1. Ne in Fm-3m: HISS calculated E_gap 16.06 eV [experiment: Ne (Fm-3m): band gap 21.58 eV (at an unstated temperature, by optical transmission, on a film)]
2. C12H4Cl4S4 in P21/c, at 3 GPa: r2SCAN+D3(BJ) largest C–ligand distance in the first coordination shell 1.412 angstrom, relative volume change -13.20 %
3. C5As4 in #161: rev-vdW-DF2 calculated E_gap 1.42 eV
4. BaSr3Zr4O12 in #111, (001) in-plane biaxial strain of -0.5%: rigid-ion Morse (force field) energy difference ΔE with respect to the unstrained lattice 0.727 meV atom⁻¹, average of the two in-plane principal stresses (tension taken as positive) -1.641 GPa
5. MnAlSn in P4/nmm, spins up-up-down-down: HSE06 hybrid DFT magnetic moment per atom 0.00 Bohr magnetons per atom
6. MgZrRuRh in #129: AM05 mean density of states in a window of roughly ±0.4 eV centred on EF 0.461 states/eV per atom
7. Mg2ZrTiO6 in #146, (11-20) in-plane biaxial strain of +2.4%: GW (G0W0@PBEsol) calculated lowest direct bandgap 5.741 eV
8. TiAg in P4/mmm: EAM (force field) volume 17.7 Å³ per atom [experiment: volume 17.17 Å³/atom (diffraction)]